Simulation summary

When LaCuOS (space group P4/nmm) is calculated with GW (G0W0@HSE06), the calculated smallest direct gap is 3.060 eV. Measurements on it find a band gap of 3.1 eV.

We ran PET-OMat-S (machine-learned potential) on AuAg2Sn (space group P3m1) (remark: without LO-TO splitting) and found that its highest zone-center phonon is 148 cm⁻¹.

When CaPtFeSi2 (space group I-4m2) is calculated with GGA-PBEsol (remark: without LO-TO splitting), the highest zone-center phonon is 422 cm⁻¹.

When SrClI (space group P3m1) is calculated with r2SCAN+rVV10, the lowest optical phonon at the zone centre (negative if imaginary) is 91.34 cm⁻¹.